First-principles data

As measured, Zn2GeO4 (willemite, R-3) has a band gap of 4.6 eV.
Task: estimate the hybrid DFT (HSE06) result for zinc germanate (Zn2GeO4) in Imma (remark: doubtful: two programs disagree under PBEsol).
Answer: computed VBM–CBM gap 3.00 eV

Task: estimate the PBEsol+DMFT result for LaRh2B2O in I4/mmm ([110]–[001] shear strain: +4.5%).
Answer: computed VBM–CBM gap 0.00 eV

Measurements on unstrained GeBi4Te7 (layered, alternating Bi2Te3 quintuple and GeBi2Te4 septuple layers, PbBi4Te7 type, P-3m1) find a band gap of 0.17 eV (single crystal, 23 K, ARPES).
Q: What does hybrid DFT (HSE06) give for GeBi4Te7 in P-3m1 (-2% biaxial strain in the (0001) plane)?
A: The computed VBM–CBM gap is 1.08 eV.

Task: estimate the hybrid DFT (HSE06) result for ScAl2N3 in I-4m2 (-0.75% [100] uniaxial strain).
Answer: computed VBM–CBM gap 3.60 eV

Task: estimate the SOGGA11 result for Bi4S3 in R-3m (at the lattice parameters of Bi4Se3).
Answer: computed VBM–CBM gap 0.00 eV

Q: What does hybrid DFT (HSE06) give for YZrIn in I4mm?
A: The computed VBM–CBM gap is 0.00 eV.

Task: estimate the DFT (LDA) result for In3GaTe4 in Cmcm.
Answer: computed VBM–CBM gap 0.00 eV

Q: What does DFT (LDA) give for Tl2HgSiSe4 in I-42m?
A: The computed VBM–CBM gap is 0.42 eV.

When MgMoO4 (C2/m) is measured, the band gap is 4.97 eV (single crystal, optical absorption edge).
Task: estimate the hybrid DFT (HSE06) result for wolframite-type MgMoO4 in P2/c.
Answer: computed VBM–CBM gap 3.95 eV

Q: What does HISS+SOC give for LaSnO in P4/nmm?
A: The computed VBM–CBM gap is 0.00 eV.

Experiment gives CaTe (Fm-3m) an optical gap of 4.1 eV.
Task: estimate the hybrid DFT (HSE06) result for NaCl-type calcium telluride.
Answer: computed VBM–CBM gap 2.20 eV

Q: What does r2SCAN-L give for CaRu2GeAs in I4mm (+1% equibiaxial strain in (100))?
A: The computed VBM–CBM gap is 0.00 eV.